| compound | space group | system | theory | result | experimental value |
|---|---|---|---|---|---|
| SnSi3C2Ge2 | Cm | -1% biaxial strain in the (010) plane | PBE | maximum first-shell Ge–neighbour separation r_max 3.067 angstrom; out-of-plane strain ε⊥ for the (010) orientation 0.331 % | - |
| TiCu | P-6m2 | - | revPBE | density of states N(E) averaged over approximately EF ± 0.2 eV 1.267 states/eV per atom; mean magnitude of the group velocity on the Fermi surface 2.568 10⁵ m/s | - |
| SrCaPI | Pmm2 | - | HSE06 | theoretical bandgap 1.5 eV | - |
| Ga2BAs3 | P3m1 | (0001) biaxial strain, ε = +1% | HSE06 | theoretical lowest direct band-gap energy E_dir 0.505 eV | - |
| GeSi2N4 | R3m | pressure: 10 GPa | LDA | a-axis lattice constant 5.492 angstrom; length of lattice vector c 13.53 angstrom; D_calc 5.211 g/cm^3; average nearest-neighbour interatomic distance 1.815 angstrom; shortest bond length from Ge to its first coordination sphere 1.819 angstrom; maximum first-shell Ge–neighbour separation r_max 1.940 angstrom | - |
| LiScS2 | R-3m | (0001) biaxial strain, ε = -1% | r2SCAN | volume per atom 18 Å^3/atom | - |
| PbFCl-type BaFCl | - | pressure: 1 GPa | r2SCAN | volume per atom 23 Å^3/atom | BaFCl (P4/nmm) at ambient pressure: volume = 23.56 Å³/atom (diffraction) |
| GeSi5N8 | Pm | +2.25% biaxial strain in the (001) plane | PBEsol | E_strained − E_unstrained 14.27 meV/atom; average of the two in-plane principal stresses (tension taken as positive) 9.319 GPa | - |
| YSc4In3N8 | Pm | +2% biaxial strain parallel to (001), zero out-of-plane strain | HSE06 | theoretical bandgap 2.3 eV | - |
| SnGe | P6_3mc | - | GFN1-xTB (tight binding) | volume per atom 28 Å^3/atom | - |
| TaVCrC | P-3m1 | pressure: 3 GPa | LDA | density of states N(E) averaged over approximately EF ± 0.2 eV 0.719 states/eV per atom | - |
| Al2SbAs | P-4m2 | - | LAK | electron effective mass 0.19 m0 | - |